Calculations on SnGe4C [I-4m2] (at 3 GPa) with r2SCAN yield an a of 3.799 angstrom, a unit cell dimension c of 16.55 angstrom, a mass density of 5.859 g cm⁻³, a mean nearest-neighbour (NN) spacing of 2.296 angstrom, a shortest Sn–X distance (X in the first shell) of 2.530 angstrom and a distance from Sn to its farthest first-shell neighbor of 2.530 angstrom. Calculations on rhombohedral boron nitride ((0001)-plane biaxial strain: +2%, cell clamped out of plane) with r2SCAN+rVV10 (remark: without LO-TO splitting) yield a maximum zone-center phonon frequency (no LO-TO splitting) of 1256 cm⁻¹. Experimentally, unstrained BN (rhombohedral, ABC stacking, R3m) has a highest zone-centre phonon of 1366 cm⁻¹ (powder, Raman spectroscopy).